First-principles data

SnTi$_2$ (space group #194), Ta atom occupying a Ti lattice site (Ta$_{Ti}$) (11-fold site), 1 in 24; r2SCAN; lattice constant a: 4.741 Å; unit-cell edge length c: 5.620 Å; doped-site bond distance d$_{avg}$, averaged over the 11 nearest neighbours: 2.942 Å; relative variation of the volume per atom: 0.288 %
CuPN2 (space group I-42d), Sn substituting for P, 1 in 10; r2SCAN; lattice constant a: 4.491 Å; unit-cell edge length c: 7.873 Å; doped-site bond distance d$_{avg}$, averaged over the 4 nearest neighbours: 2.005 Å; relative variation of the volume per atom: 3.732 %
ZnNi$_4$O$_5$ (space group #12), (100) face, 4.3 Å film; PBEsol (remark: not the ground state; doubtful); highest spin moment of any atom: 0.645 μ_B
Mn$_2$TiS$_6$, neutral Mn-site vacancy (V$_{Mn}$) in a sheet, 27-atom cell; HISS; total magnetization of the cell: 15 μ_B; highest spin moment of any atom: 3.734 μ_B
HgZnS2 (space group I-42d); Stillinger-Weber (force field); bulk modulus B$_0$: 75 GPa
Cu$_2$Ni$_2$MoNb$_3$ (space group #99); HSE06; computed E$_g$: 0.00 eV
Pb$_2$Pd (space group #140); PBEsol; mean atomic volume: 22.9 A^3/atom [measured: volume = 22.95 Å³/atom (diffraction)]
Sn$_3$AgAu$_4$Sr$_2$ (space group #115), neutral Au-site vacancy (V$_{Au}$) (site 2 of 3), 30-atom cell, from the pure elements; PET-MAD-S 1.6 (machine-learned potential); formation energy E$_f$: 0.70 eV